* Cs4Na2PAs (P-6m2): PET-MAD-S 1.6 (machine-learned potential) Hill-averaged shear modulus G_H 7.57 GPa, Hill-averaged Young's modulus 18.72 GPa, C11 26.52 GPa, C12 9.07 GPa, C13 9.16 GPa, C33 10.87 GPa
* Hg3NCl3 (Pm): r2SCAN meta-GGA orientationally averaged effective hole mass (harmonic average) 1.153 m₀
* yttrium nitride (Y2N) (R-3m): vdW-DF-cx volume 20.5 Å³ per atom
* SnSi7 (P-4m2), +0.5% biaxial strain in the (001) plane: r2SCAN meta-GGA volume 21.8 Å³ per atom
* orthorhombic zinc silicon nitride (Pna21), +1% biaxial strain parallel to (001): HSE06+BSE refractive index at 589 nm including excitonic effects 2.303 [lab value: ZnSiN2 (Pna21): refractive index 2.179 (film, at 676.4 nm, in the basal plane, TE min guided mode, assumed to be n_x)]
* alpha-copper indium selenide, +2.4% biaxial strain parallel to (110): r2SCAN meta-GGA volume 25.3 Å³ per atom [lab value: unstrained CuInSe2 (I-42d): volume 24.24 Å³/atom (diffraction)]
* Y2ZrN3 (P-3m1), at 4 GPa: PET-OMAD-S (machine-learned potential) volume 13.0 Å³ per atom
* ordered WGe0.5Si0.5 (Fm-3m): MACE-MPA-0 (machine-learned potential) bulk modulus B_0 244 GPa
* NiCu2Sn intermetallic (P4/mmm): GGA-PBEsol θ_D from elastic constants 336.5 K
* RhCu2Al (P4mm): optB88-vdW calculated energy gap 0.00 eV
* ditin trisulfide (C2/m): optPBE-vdW DOS within ~0.4 eV of E_F 0.429 states/eV per atom
* PbSi4GeC4 (Cm): N12 volume 13.0 Å³ per atom
* gallium aluminum selenide (GaAlSe3) (Cc): PET-OMAD-S (machine-learned potential) Hill-averaged shear modulus G_H 22.18 GPa, Hill-averaged Young's modulus 53.69 GPa, highest Γ-point phonon frequency of the simulation cell 400.7 1/cm, ν_H 0.210, polycrystalline longitudinal sound velocity 3.657 km/s, transverse elastic wave velocity in the polycrystal 2.215 km/s
* Hf2FeRh intermetallic (P4/mmm): WC DOS within ~0.2 eV of E_F 0.604 states/eV per atom, Fermi-surface average of v_F 4.382 10⁵ m/s, near-E_F spin polarization 35.55 %, max. atomic spin moment m_s 1.006 μ_B
* Cr3Si-type RhNb3: TPSS DOS within ~0.2 eV of E_F 0.771 states/eV per atom
* BaSrMoWO8 (I-4m2): r2SCAN meta-GGA highest Γ-point phonon frequency of the simulation cell 948.4 1/cm, E_mix (ref. BaSrMo2O8 and BaSrW2O8, both I-4m2) -0.892 meV atom⁻¹